Calculated properties

Calculations on tetragonal KEuFe4As4 [P4/mmm] with r2SCAN meta-GGA yield a largest local moment of 6.78 μ_B, a saturation magnetic polarisation Js of 0.00 T, a magnitude of the spin polarisation P at the Fermi energy of 0.0 % and a lowest energy among non-FM spin configurations, referenced to FM of -126 meV per magnetic atom.
Calculations on monoclinic TmAgF4 [P21/m] with r2SCAN meta-GGA (remark: 4f moments left out) yield a net magnetic moment μ of 0.00 μB per atom.
Calculations on B1 CsBr with DFT (PBE) yield a net magnetic moment μ of 0.00 μB per atom.
With r2SCAN meta-GGA, we obtain for rhombohedral Rb2TlSbI6 [R3] a net magnetic moment μ of 0.00 μB per atom.
With r2SCAN meta-GGA, we obtain for tetragonal KBrO4 [I41/a] a density of 3.10 g/cm^3, an energy above the convex hull of competing phases of 267 meV per atom and a cohesive energy Ec of 2.67 eV atom⁻¹.
With optB86b-vdW, we obtain for monoclinic Rb2Au2P2Se6 [C2/m] a V/N of 27.8 Å^3/atom.
Calculations on rhombohedral BeThN2 [R-3m] with r2SCAN meta-GGA yield a V/N of 16.4 Å^3/atom.
Calculations on rhombohedral Ca2NCl [R-3m] with r2SCAN meta-GGA yield a density of 2.84 g/cm^3, an energy above the convex hull of competing phases of -135 meV per atom and a cohesive energy Ec of 4.39 eV atom⁻¹.
Calculations on monoclinic KCuCo3O8 [C2/m] with r2SCAN+U yield a density of 3.80 g/cm^3 and an energy above the convex hull of competing phases of 60 meV per atom.
Calculations on tetragonal NaAlSiS4 [I-4] with PET-MAD, harmonic (on a structure that the potential relaxed and DFT didn't) yield a frequency of the softest zone-centre optic mode with a machine-learning interatomic potential (negative when imaginary) of 88 cm-1, a maximum phonon frequency at Γ from a machine-learned interatomic potential (no NAC) of 525 cm-1, a lowest phonon frequency at cell-doubling wavevectors from a machine-learning potential (negative if imaginary) of -21 cm-1, a most negative phonon frequency (MLIP, 0 if no imaginary modes) of -21 cm-1 and a phonon ω_max (MLIP) of 576 cm-1.
With r2SCAN meta-GGA, we obtain for MgAlCrO4 spinel [Imma] a largest local moment of 2.41 μ_B, a saturation magnetic polarisation Js of 0.00 T and a lowest energy among non-FM spin configurations, referenced to FM of -23 meV per magnetic atom.
With r2SCAN meta-GGA, we obtain for tetragonal CsTl2TaS4 [P-42c] a computed band gap Eg of 2.80 eV.
With DFT (PBE), we obtain for LiTl [Pm-3m] a density of 8.24 g/cm^3, an energy above the convex hull of competing phases of -30 meV per atom, a cohesive energy Ec of 2.04 eV atom⁻¹ and a density of states at the Fermi level of 0.364 per eV per atom.
With r2SCAN+rVV10, we obtain for tetragonal EuCN2 [I4/mcm] a formation energy per atom of -0.98 eV atom⁻¹.
Calculations on monoclinic Li5Ni2NbO8 [P2] with r2SCAN meta-GGA yield a net magnetic moment μ of 0.00 μB per atom.
In the lab, FeS (P-62c) shows an ordered moment of 3.21 μB (for Fe). With r2SCAN+rVV10, we obtain for mackinawite (FeS) [P4/nmm] a largest local moment of 2.93 μ_B, a saturation magnetic polarisation Js of 0.00 T and a lowest energy among non-FM spin configurations, referenced to FM of -368.8 meV per magnetic atom.
With r2SCAN meta-GGA, we obtain for orthorhombic ZrTaNb2Co2 [Fmm2] a shear modulus μ of 48 GPa and a Young's modulus E of 132 GPa.
Calculations on tetragonal U2CN [I41/amd] with r2SCAN+rVV10 yield a formation energy per atom of -0.89 eV atom⁻¹.
With r2SCAN meta-GGA, we obtain for tetragonal LiVN2 [I-42d] a V/N of 11.2 Å^3/atom.
Calculations on KH2AsO2 [Imm2] with HSE06 hybrid DFT yield a V/N of 15.8 Å^3/atom.
Calculations on orthorhombic MnPO4 [C2221] with r2SCAN+rVV10 yield a largest local moment of 3.16 μ_B, a saturation magnetic polarisation Js of 0.00 T and a lowest energy among non-FM spin configurations, referenced to FM of -2 meV per magnetic atom.
With r2SCAN+rVV10, we obtain for VSbO3 [R-3] an incompressibility of 40 GPa.
Calculations on RbLuW2O8 [C2/c] with r2SCANh yield a V/N of 13.0 Å^3/atom.
Calculations on Ca2Ni2O5 [Pbam] with r2SCAN+U yield a density of 4.60 g/cm^3, an energy above the convex hull of competing phases of 96 meV per atom and a density of states at the Fermi level of 0.25 per eV per atom.
With r2SCAN meta-GGA, we obtain for orthorhombic La4Ni2O9 [C222] a density of 7.12 g/cm^3, an energy above the convex hull of competing phases of 83 meV per atom and a cohesive energy Ec of 6.18 eV atom⁻¹.
With r2SCAN+rVV10, we obtain for orthorhombic LiSrBr3 [Pnma] a density of 4.18 g/cm^3 and a cohesive energy Ec of 3.76 eV atom⁻¹.
Calculations on triclinic KCrBr3 [P-1] with r2SCAN+rVV10 yield a formation energy per atom of -1.36 eV atom⁻¹.
With r2SCAN meta-GGA, we obtain for rhombohedral NaRuO3 [R-3c] a largest local moment of 1.29 μ_B, a saturation magnetic polarisation Js of 0.00 T and a lowest energy among non-FM spin configurations, referenced to FM of -172 meV per magnetic atom.
With r2SCAN meta-GGA, we obtain for tetragonal ZnMnF4 [I41md] a largest altermagnetic splitting between spin-up and spin-down bands of 0.20 eV, a mean altermagnetic spin-splitting energy ⟨ΔE⟩ of 0.053 eV and an energy by which the lowest altermagnetic ordering is favored over its best non-AM competitor of 6.9 meV per magnetic atom.
Calculations on tetragonal U2SbN2 [I4/mmm] with r2SCAN+rVV10 yield a computed band gap Eg of 0.00 eV.
With r2SCAN+rVV10, we obtain for trigonal Mn2PtTe3I2 [P-3m1] a largest local moment of 4.44 μ_B, a saturation magnetic polarisation Js of 0.00 T, a magnitude of the spin polarisation P at the Fermi energy of 0.0 % and a lowest energy among non-FM spin configurations, referenced to FM of -86 meV per magnetic atom.
With r2SCAN meta-GGA, we obtain for ScNbO3 [R32] a largest local moment of 0.53 μ_B, a saturation magnetic polarisation Js of 0.00 T and a magnitude of the spin polarisation P at the Fermi energy of 0.0 %.